Simulation summary

CsK₂Au₃Sb₂ [R3̄m] by HSE12 → calculated minimum vertical band gap 1.719 eV, median ħω of optical transitions 3.545 eV
SrMn₂O₈ [P3̄m1] by DFT-LDA (remark: doubtful: it includes the strain energy of another functional's geometry) → enthalpy of formation -1.87 eV/atom
Pt [Fm-3m], -3.6% uniaxial strain along [001] by r2SCAN meta-GGA → mean density of states in a window of roughly ±0.2 eV centred on EF 1.718 states/eV per atom, ⟨vF⟩ 4.324 10⁵ m/s, E_strained − E_unstrained 5.789 meV per atom, uniaxial stress σ (positive in tension) -3.528 GPa
AuCuGaAl [F4̄3m] by DFT (PBEsol) → volume per atom 14.9 Å^3/atom
BaCr2GaO8 [P-3], spins ferromagnetic by r2SCAN meta-GGA → mean density of states in a window of roughly ±0.4 eV centred on EF 0.416 states/eV per atom, spin polarization around the Fermi energy 98.76 %, maximum local spin moment 0.545 μ_B
Ba₃Tb₂O₅Cl₂ [I4/mmm], +1.2% isotropic strain within the (110) plane by HSE06 hybrid DFT (remark: doubtful: the k-points may have missed a band edge, or a crossing of bands) → calculated Eg 3.59 eV
SrReF₆ [R3̄] by SevenNet-l3i5 (machine-learned potential) (remark: without LO-TO splitting) → top zone-centre optical mode 604 cm⁻¹
PdNi₅Te₆Se₂ [R3m], -1% isotropic strain within the (0001) plane by DFT (PBEsol) → volume per atom 20.4 Å^3/atom
C₂₆H₂₀N₂O₄Se₄ [C2/c] by HSE06+D3(BJ) → calculated minimum vertical band gap 1.709 eV
TeP₂ [P3̄m1], pressure: 1 GPa by rev-vdW-DF2 → mean density of states in a window of roughly ±0.2 eV centred on EF 0.168 states/eV per atom
CoFeAs [F4̄3m] by rSCAN → mean density of states in a window of roughly ±0.2 eV centred on EF 1.388 states/eV per atom, ⟨vF⟩ 2.737 10⁵ m/s, spin polarization around the Fermi energy -50.60 %, maximum local spin moment 2.555 μ_B
A-type lanthanum oxide by DD-r2SCANH → calculated Eg 6.05 eV [measured: band gap 5.5 eV (optical edge)]